Calculated properties

| Formula | Symmetry | Functional | Result | experiment |
|---|---|---|---|---|
| AlCa3As3 | Pnma, orthorhombic | HSE06 hybrid DFT | calculated lowest direct bandgap 1.35 eV | - |
| LiY | Pm-3m | r2SCAN meta-GGA | mean atomic volume 26.2 Å^3/atom | - |
| Cs4Li2Cu5GaF24 | P2/m | r2SCAN+U | theoretical density 4.43 g/cm^3; energy relative to the most stable decomposition products 0 meV per atom | - |
| Co2LaF7 | Cm, monoclinic | r2SCAN+U | ΔEf -3.09 eV per atom | - |
| Ga3TiSi2 | P6/mmm, hexagonal | r2SCAN meta-GGA | mean atomic volume 15.6 Å^3/atom | - |
| CuMoO4 | P21 | r2SCAN+U | highest magnetic moment on any atom 0.70 Bohr magnetons; μ_0M_s 0.00 T; FM stabilisation energy against the most favourable competing order -1 meV per magnetic atom | - |
| Sc2FeCuO6 | Pbam, orthorhombic | r2SCAN+U | highest magnetic moment on any atom 4.03 Bohr magnetons; μ_0M_s 0.00 T; FM stabilisation energy against the most favourable competing order -7 meV per magnetic atom | - |
| CoScVS4 | C2 | r2SCAN+rVV10 | theoretical density 3.60 g/cm^3; energy relative to the most stable decomposition products 51 meV per atom; E_coh per atom 5.12 eV per atom | - |
| Co5Si3 | P63/mcm, hexagonal | r2SCAN meta-GGA | theoretical density 7.20 g/cm^3; energy relative to the most stable decomposition products 47 meV per atom; E_coh per atom 5.02 eV per atom; N(EF) 0.59 per eV per atom | - |
| ZnPa2Si2 | P4/mbm, tetragonal | r2SCAN meta-GGA | magnetic moment 0.00 μB/atom | - |
| RuBiO5 | Cc, monoclinic | r2SCAN+rVV10 | magnetic moment 0.00 μB/atom | - |
| Ac5GdO8 | P3m1, trigonal | r2SCAN meta-GGA | mean atomic volume 19.8 Å^3/atom | - |
| Cr2ScAs2 | P4/nmm, tetragonal | r2SCAN+rVV10 | theoretical density 5.72 g/cm^3; energy relative to the most stable decomposition products 54 meV per atom; E_coh per atom 4.32 eV per atom; N(EF) 0.33 per eV per atom | - |
| alabandite (manganous sulfide) | - | r2SCAN+rVV10 | mean atomic volume 17.0 Å^3/atom | volume 17.82 Å³/atom (diffraction) |
| Ti3Hf | R-3m, rhombohedral | r2SCAN meta-GGA | calculated bandgap 0.00 eV | - |
| MoNiO3 | P21/m, monoclinic | r2SCAN+U | theoretical density 5.99 g/cm^3; energy relative to the most stable decomposition products 112 meV per atom | - |